## chalcopyrite AgGaSe2 (space group I-42d)
vdW-DF2 results
volume: 28.3 Å³/atom
experimental value: volume 24.26 Å³/atom (diffraction)